Simulation summary

compound & space group & method & birefringence magnitude & optical index n & experiment \\
\hline
Zn5Si3P6Te2 & I-43m & r²SCANh, of the electrons alone, at long wavelengths & 0.000 & 2.990 & - \\
MgAu$_2$O$_4$ & I4$_1$/a & r²SCANh, of the electrons alone, at long wavelengths & 0.311 & 2.500 & - \\
ZnMoO$_4$ & P2/c & r²SCANh, of the electrons alone, at long wavelengths & 0.215 & 2.248 & - \\
Pb$_4$MgS$_5$ & R-3m & r²SCAN, of the electrons alone, at long wavelengths & 0.043 & 3.361 & - \\
Pb$_4$La$_4$Ti$_7$O$_{24}$ & Cmce & r²SCANh, of the electrons alone, at long wavelengths & 0.068 & 2.299 & - \\
Ga3AsP3H3 & Cmc21 & HSEsol, of the electrons alone, at long wavelengths & 0.006 & 2.763 & - \\
RuSi & F-43m & HSEsol, of the electrons alone, at long wavelengths & 0.000 & 6.356 & - \\
Li$_2$Sr$_2$Ca$_2$Ge$_2$Te$_4$Se$_3$ & R-3m & r²SCAN, of the electrons alone, at long wavelengths & 0.468 & 2.902 & - \\
Li$_4$LuSc$_3$C$_2$O$_4$ & C2/m & r²SCAN, of the electrons alone, at long wavelengths & 0.987 & 2.827 & - \\
SiC & P6$_2$22 & r²SCANh, of the electrons alone, at long wavelengths & 0.012 & 3.106 & SiC (phase not stated): size of the birefringence 0.043 (single crystal, at 589 nm), refractive index 2.65 (visible) \\
NiAs-type MgTe & P6$_3$/mmc & HSEsol, of the electrons alone, at long wavelengths & 0.018 & 2.790 & - \\
Sr4GeSiB4O14 & P1 & r²SCAN, of the electrons alone, at long wavelengths & 0.023 & 1.721 & - \\
MgW$_2$O$_7$ & P2$_1$/m & r²SCANh, of the electrons alone, at long wavelengths & 0.253 & 1.859 & - \\
PbSbSeSF & C2/m & HSE06+D3, of the electrons alone, at long wavelengths & 0.794 & 2.924 & - \\
Zr$_7$TiNb$_8$O$_{24}$N$_8$ & P1 & HSE06, of the electrons alone, at long wavelengths & 0.226 & 2.524 & - \\
Li$_4$Al$_2$Ti$_5$Nb$_4$O$_{25}$ & P1 & r²SCAN, of the electrons alone, at long wavelengths & 0.105 & 2.165 & - \\
TlBiTe$_2$ & Fd-3m & r²SCAN, of the electrons alone, at long wavelengths & 0.000 & 5.027 & - \\
Cs$_2$Hf$_3$O$_6$(O$_2$) & C2/m & HSE06, of the electrons alone, at long wavelengths & 0.090 & 1.745 & - \\
trirutile MgTa$_2$O$_6$ & - & r²SCAN, of the electrons alone, at long wavelengths & 0.098 & 2.164 & refractive index 2.18 (along c, direct focusing in a polarizing microscope) \\
Rb$_2$PtAs$_2$ & Cmcm & r²SCAN, of the electrons alone, at long wavelengths & 0.768 & 2.721 & - \\
Mg$_2$CdZnSi$_3$As$_6$S & P1 & r²SCANh, of the electrons alone, at long wavelengths & 0.068 & 2.888 & - \\
ZnSiO3 & Pbca & r²SCAN, of the electrons alone, at long wavelengths & 0.036 & 1.748 & ZnSiO3 (amorphous): refractive index 1.65 (at 589 nm) \\
Pb$_3$W$_2$O$_9$ & C2 & r²SCANh, of the electrons alone, at long wavelengths & 0.083 & 2.251 & - \\
Sr$_4$BeSi$_3$B$_2$O$_{14}$ & P1 & r²SCAN, of the electrons alone, at long wavelengths & 0.027 & 1.705 & - \\
CaMg$_2$P$_2$ & P-3m1 & r²SCANh, of the electrons alone, at long wavelengths & 0.054 & 2.591 & - \\
ZnMoN$_2$ & P6$_3$/mmc & r²SCANh, of the electrons alone, at long wavelengths & 0.830 & 3.536 & - \\
NaMg$_2$AlSe$_4$ & Pmn2$_1$ & r²SCAN, of the electrons alone, at long wavelengths & 0.023 & 2.046 & - \\
ZrWO$_5$ & P-1 & r²SCANh, of the electrons alone, at long wavelengths & 0.200 & 2.199 & - \\
Li$_4$Al$_3$Ge$_3$Nb$_5$O$_{25}$ & P1 & r²SCAN, of the electrons alone, at long wavelengths & 0.052 & 2.063 & - \\
BaPbTi$_2$O$_6$ & I4mm & r²SCANh, of the electrons alone, at long wavelengths & 0.091 & 2.322 & - \\
MgAuSeI & Pmc2$_1$ & HSEsol, of the electrons alone, at long wavelengths & 0.281 & 2.068 & - \\
PbGeTe$_2$ & R3m & r²SCAN, of the electrons alone, at long wavelengths & 0.294 & 5.395 & - \\